Calculated properties

In5P3As2 [I-4m2] by PBEsol => lattice parameter a 4.220 Å, c 29.76 Å, theoretical density 5.119 g/cm3, average nearest-neighbour interatomic distance 2.571 Å
Pb4 S1 Se1 Te2 [Pmm2, No. 25], +1.6% biaxial strain in the (010) plane by r2SCAN => lattice parameter a 4.510 Å, b-axis length 6.346 Å, c 9.059 Å, theoretical density 7.654 g/cm3, average nearest-neighbour interatomic distance 3.069 Å, shortest Se nearest-neighbour distance 3.022 Å
tin tungsten oxide (SnWO<sub>5</sub>) [Pm, No. 6], +2.25% biaxial strain in the (010) plane by r2SCAN => lattice parameter a 3.878 Å, b-axis length 3.756 Å, c 6.846 Å, theoretical density 6.426 g/cm3, average nearest-neighbour interatomic distance 1.894 Å, shortest W nearest-neighbour distance 1.811 Å
tungsten titanium silicide (WTi<sub>3</sub>Si<sub>4</sub>) [Pmm2, No. 25], -1% uniaxial strain along [001] by r2SCAN => lattice parameter a 3.025 Å, b-axis length 8.125 Å, c 4.787 Å, theoretical density 6.207 g/cm3, average nearest-neighbour interatomic distance 2.616 Å, shortest Si nearest-neighbour distance 2.593 Å
magnesium tin zinc selenide (Mg<sub>6</sub>SnZnSe<sub>8</sub>) [C2/m, No. 12], -1% biaxial strain in the (001) plane by PBE => lattice parameter a 13.52 Å, b-axis length 7.798 Å, c 6.862 Å, theoretical density 4.675 g/cm3, average nearest-neighbour interatomic distance 2.735 Å, shortest Se nearest-neighbour distance 2.702 Å
hafnium zirconium titanium oxide (Hf<sub>3</sub>Zr<sub>3</sub>Ti<sub>2</sub>O<sub>16</sub>) [C2, No. 5] by PBE => lattice parameter a 11.52 Å, b-axis length 5.072 Å, c 10.11 Å, theoretical density 7.158 g/cm3, average nearest-neighbour interatomic distance 1.984 Å, conventional-cell β 114.2 degrees
TiO<sub>2</sub>-II, -0.75% biaxial strain in the (100) plane by PBE => lattice parameter a 4.618 Å, b-axis length 5.534 Å, c 4.894 Å, theoretical density 4.242 g/cm3, average nearest-neighbour interatomic distance 1.879 Å, shortest O nearest-neighbour distance 1.879 Å [expt.: TiO2 (Pbcn): a = 4.531, b = 5.501, c = 4.906 Å (powder, on the paper's own axes); unstrained TiO2 (srilankite, Pbcn): density = 4.37 g/cm³]
Fe2Co4PbSi [R-3m], +0.5% biaxial strain in the (0001) plane by PBE => lattice parameter a 4.060 Å, c 21.44 Å, theoretical density 9.484 g/cm3, average nearest-neighbour interatomic distance 2.378 Å, shortest Si nearest-neighbour distance 2.256 Å, maximum first-shell bond length around silicon 2.454 Å
HfSiC2 [P3m1] by r2SCAN => lattice parameter a 3.298 Å, c 22.19 Å, theoretical density 7.330 g/cm3, average nearest-neighbour interatomic distance 1.980 Å
Ba2BiTaO6 [P4/mmm], at 7.5 GPa by r2SCAN => lattice parameter a 4.221 Å, c 8.463 Å, theoretical density 8.377 g/cm3, average nearest-neighbour interatomic distance 2.224 Å, shortest Bi nearest-neighbour distance 2.110 Å, maximum first-shell bond length around bismuth 2.318 Å
Al1 B5 N6 [P-6m2, No. 187] by r²SCAN+D3(BJ) => lattice parameter a 2.634 Å, c 20.18 Å, theoretical density 2.260 g/cm3, average nearest-neighbour interatomic distance 1.521 Å
tungsten oxide (WO<sub>3</sub>) [Cmcm, No. 63], +1.6% biaxial strain in the (010) plane by PBE => lattice parameter a 5.601 Å, b-axis length 5.455 Å, c 7.658 Å, theoretical density 6.580 g/cm3, average nearest-neighbour interatomic distance 1.834 Å, shortest O nearest-neighbour distance 1.801 Å [expt.: unstrained WO3 (P21/c): density = 7.16 g/cm³ (specific gravity)]
SnSeN2S [I-4m2], +2% uniaxial strain along [110] by PBEsol => lattice parameter a 3.577 Å, c 12.15 Å, theoretical density 5.508 g/cm3, average nearest-neighbour interatomic distance 2.102 Å, shortest S nearest-neighbour distance 2.494 Å, maximum first-shell bond length around sulfur 2.565 Å
MgCdZn2S4 [P3m1], -1.5% uniaxial strain along [11-20] by PBE => lattice parameter a 3.974 Å, c 13.10 Å, theoretical density 3.707 g/cm3, average nearest-neighbour interatomic distance 2.392 Å, shortest Zn nearest-neighbour distance 2.344 Å, maximum first-shell bond length around zinc 2.409 Å
manganese sulfide (MnS) [Cmc2<sub>1</sub>, No. 36], +0.75% uniaxial strain along [100] by PBEsol => lattice parameter a 3.848 Å, b-axis length 6.384 Å, c 6.326 Å, theoretical density 3.718 g/cm3, average nearest-neighbour interatomic distance 2.318 Å, shortest S nearest-neighbour distance 2.318 Å [expt.: unstrained MnS (Fm-3m): density = 3990 kg/m³, or 3.99 g/cm³ (298 K)]
O2 Pb1 Se1 Zr1 [P4/mmm, No. 123], at 7.5 GPa by PBEsol => lattice parameter a 4.080 Å, c 5.242 Å, theoretical density 7.792 g/cm3, average nearest-neighbour interatomic distance 2.325 Å, shortest O nearest-neighbour distance 2.040 Å, maximum first-shell bond length around oxygen 2.040 Å